Computed values

We ran DFT (r2SCAN) on stannite-type Cu₂ZnSnSe₄ (-1% biaxial strain in the (110) plane) and found that its lattice constant a is 5.685 Å, its lattice constant c is 11.30 Å, its density is 5.701 g/cm³, its mean distance to the nearest neighbour is 2.427 Å, its shortest distance from Zn to its first shell of neighbours is 2.458 Å and its longest distance from Zn to its first shell of neighbours is 2.468 Å. Experiment gives unstrained Cu2ZnSnSe4 (stannite, I-42m) a = 5.688, c = 11.341 Å (300 K) and a density of 5.675 g/cm³ (300 K, X-ray). We ran DFT (r2SCAN) on Ga₂AlBSb₄ (space group P3m1) (+1% biaxial strain in the (0001) plane) and found that its lattice constant a is 4.215 Å, its lattice constant c is 13.88 Å, its density is 5.162 g/cm³, its mean distance to the nearest neighbour is 2.531 Å, its shortest distance from Ga to its first shell of neighbours is 2.612 Å and its longest distance from Ga to its first shell of neighbours is 2.659 Å. We ran DFT (r2SCAN) on AgInAt₄ (space group I4̄) (+0.8% biaxial strain in the (001) plane) and found that its lattice constant a is 6.727 Å, its lattice constant c is 12.34 Å, its density is 6.322 g/cm³, its mean distance to the nearest neighbour is 2.863 Å, its shortest distance from In to its first shell of neighbours is 2.850 Å and its longest distance from In to its first shell of neighbours is 2.850 Å. When B20 MnSi (space group P2₁3) is calculated with DFT (r2SCAN), the lattice constant a is 4.556 Å, the density is 5.830 g/cm³, the mean distance to the nearest neighbour is 2.319 Å, the shortest distance from Si to its first shell of neighbours is 2.319 Å and the longest distance from Si to its first shell of neighbours is 2.816 Å. In the lab, it shows a = 4.557 Å (cubic) and a density of 5.9 g/cm³ (given as specific gravity). When beta-Ga₂O₃ (space group C2/m) (+3% biaxial strain in the (010) plane) is calculated with DFT (r2SCAN), the lattice constant a is 12.65 Å, the lattice constant b is 2.999 Å, the lattice constant c is 6.002 Å, the density is 5.629 g/cm³, the mean distance to the nearest neighbour is 1.889 Å and the shortest distance from O to its first shell of neighbours is 1.848 Å. Measurements on Ga2O3 (monoclinic beta, C2/m) find a = 12.219, b = 3.04, c = 5.805 Å (ceramic, powder XRD, on the paper's own axes). Measurements on unstrained Ga2O3 (β, C2/m) find a density of 5.95 g/cm³. When InGaSTe (space group Pm) (-2% biaxial strain in the (001) plane) is calculated with DFT (PBEsol), the lattice constant a is 4.705 Å, the lattice constant b is 3.972 Å, the lattice constant c is 10.71 Å, the density is 5.713 g/cm³, the mean distance to the nearest neighbour is 2.537 Å and the shortest distance from S to its first shell of neighbours is 2.339 Å. When CaZn (space group Pm-3m) is calculated with DFT (r2SCAN), the lattice constant a is 3.653 Å, the density is 3.594 g/cm³ and the mean distance to the nearest neighbour is 3.163 Å. In the lab, CaZn (CrB type, Cmcm) shows a density of 3.23 g/cm³ (X-ray density, X-ray diffraction). We ran DFT (r2SCAN) on BaGaAlS₄ (space group P4/nbm) and found that its lattice constant a is 7.815 Å, its lattice constant c is 5.951 Å, its density is 3.310 g/cm³, its mean distance to the nearest neighbour is 2.413 Å and its mean distance from S to its 2 nearest neighbours is 2.277 Å. When Ti₆Ga₂C (space group P6̄2m) is calculated with DFT (r2SCAN), the lattice constant a is 6.942 Å, the lattice constant c is 3.177 Å, the density is 5.493 g/cm³ and the mean distance to the nearest neighbour is 2.488 Å. When PtSeS (space group P2/m) is calculated with r2SCAN+rVV10, the lattice constant a is 6.261 Å, the lattice constant b is 3.617 Å, the lattice constant c is 11.15 Å, the density is 8.189 g/cm³, the mean distance to the nearest neighbour is 2.424 Å and the β of the conventional cell is 100.4 °. When MgZnO₂ (space group Pmmn) (at 8 GPa) is calculated with DFT (r2SCAN), the lattice constant a is 2.962 Å, the lattice constant b is 4.175 Å, the lattice constant c is 5.909 Å, the density is 5.532 g/cm³, the mean distance to the nearest neighbour is 2.070 Å and the shortest distance from Zn to its first shell of neighbours is 2.087 Å. When ScZr2MgN (space group P4/mmm) is calculated with DFT (r2SCAN), the lattice constant a is 4.521 Å, the lattice constant c is 4.482 Å, the density is 4.816 g/cm³, the mean distance to the nearest neighbour is 2.437 Å, the shortest distance from Mg to its first shell of neighbours is 3.183 Å and the longest distance from Mg to its first shell of neighbours is 3.197 Å. We ran r2SCAN+rVV10 on BiBr₃ (space group C2/m) (-0.5% biaxial strain in the (001) plane) and found that its lattice constant a is 7.097 Å, its lattice constant b is 12.29 Å, its lattice constant c is 6.839 Å, its density is 5.319 g/cm³, its mean distance to the nearest neighbour is 2.871 Å and its shortest distance from Bi to its first shell of neighbours is 2.870 Å. When unstrained BiBr3 (P21/c) is measured, the density is 5720 kg/m³ (298 K). We ran hybrid DFT (HSE06) on SrGeP₂O₈ (space group C2/m) and found that its lattice constant a is 7.916 Å, its lattice constant b is 5.076 Å, its lattice constant c is 7.381 Å, its density is 3.929 g/cm³, its mean distance to the nearest neighbour is 1.638 Å and its β of the conventional cell is 93.69 °. We ran DFT (r2SCAN) on K₂CdSnS₄ (space group I4̄) and found that its lattice constant a is 7.302 Å, its lattice constant c is 8.656 Å, its density is 3.148 g/cm³, its mean distance to the nearest neighbour is 2.622 Å, its shortest distance from Cd to its first shell of neighbours is 2.539 Å and its longest distance from Cd to its first shell of neighbours is 2.539 Å. Measurements on K2CdSnS4 (monoclinic) find a density of 3.209 g/cm³ (calculated from lattice parameters, X-ray). We ran DFT (r2SCAN) on Ti₂MoPd₃Ge₃ (space group Amm2) and found that its lattice constant a is 3.767 Å, its lattice constant b is 11.23 Å, its lattice constant c is 6.554 Å, its density is 8.729 g/cm³ and its mean distance to the nearest neighbour is 2.540 Å. We ran DFT (r2SCAN) on TaVGa (space group Imma) (-1% biaxial strain in the (100) plane) and found that its lattice constant a is 4.988 Å, its lattice constant b is 4.999 Å, its lattice constant c is 7.182 Å, its density is 11.19 g/cm³, its mean distance to the nearest neighbour is 2.641 Å and its shortest distance from V to its first shell of neighbours is 2.494 Å. When CsHSe (space group P2₁/m) is calculated with DFT (r2SCAN), the lattice constant a is 4.952 Å, the lattice constant b is 5.662 Å, the lattice constant c is 7.520 Å, the density is 3.436 g/cm³, the mean distance to the nearest neighbour is 2.090 Å and the mean distance from Se to its nearest neighbour is 1.468 Å. We ran r2SCAN+rVV10 on Hf₃Pt₂SSe₉ (space group P3m1) (-0.5% uniaxial strain along [1-100]) and found that its lattice constant a is 3.706 Å, its lattice constant c is 29.61 Å, its density is 7.842 g/cm³, its mean distance to the nearest neighbour is 2.584 Å, its shortest distance from Hf to its first shell of neighbours is 2.546 Å and its longest distance from Hf to its first shell of neighbours is 2.675 Å. When hexagonal CdS is calculated with DFT (r2SCAN), the lattice constant a is 4.164 Å, the lattice constant c is 6.765 Å, the density is 4.723 g/cm³, the mean distance to the nearest neighbour is 2.544 Å, the shortest distance from Cd to its first shell of neighbours is 2.544 Å and the longest distance from Cd to its first shell of neighbours is 2.550 Å. In experiments on it, a = 4.136, c = 6.714 Å (hexagonal, 300 K) and the density is 4.82 g/cm³ (greenockite, hexagonal). When TiGaSi (space group Cmcm) (at 12 GPa) is calculated with DFT (r2SCAN), the lattice constant a is 3.569 Å, the lattice constant b is 13.08 Å, the lattice constant c is 3.540 Å, the density is 5.855 g/cm³, the mean distance to the nearest neighbour is 2.497 Å and the shortest distance from Ga to its first shell of neighbours is 2.514 Å. When Ti₂Sn (space group P6₃/mmc) (+3% biaxial strain in the (0001) plane) is calculated with DFT (r2SCAN), the lattice constant a is 4.871 Å, the lattice constant c is 5.567 Å, the density is 6.224 g/cm³, the mean distance to the nearest neighbour is 2.784 Å, the shortest distance from Ti to its first shell of neighbours is 2.784 Å and the longest distance from Ti to its first shell of neighbours is 3.138 Å. In experiments on unstrained Ti2Sn (Ni2In type, P63/mmc), a = 4.653, c = 5.7 Å. When ZnTe (space group P6₄22) (+1.2% biaxial strain in the (11-20) plane) is calculated with hybrid DFT (HSE06), the lattice constant a is 4.343 Å, the lattice constant c is 9.847 Å, the density is 6.041 g/cm³, the mean distance to the nearest neighbour is 2.708 Å, the shortest distance from Te to its first shell of neighbours is 2.703 Å and the longest distance from Te to its first shell of neighbours is 2.720 Å. Experiment gives unstrained ZnTe (F-43m) a density of 5.636 g/cm³ (300 K). When PbCdSn₂Se₄ (space group P2/m) (-0.75% uniaxial strain along [100]) is calculated with DFT (r2SCAN), the lattice constant a is 7.246 Å, the lattice constant b is 4.242 Å, the lattice constant c is 7.370 Å, the density is 6.785 g/cm³, the mean distance to the nearest neighbour is 2.952 Å and the shortest distance from Sn to its first shell of neighbours is 2.949 Å.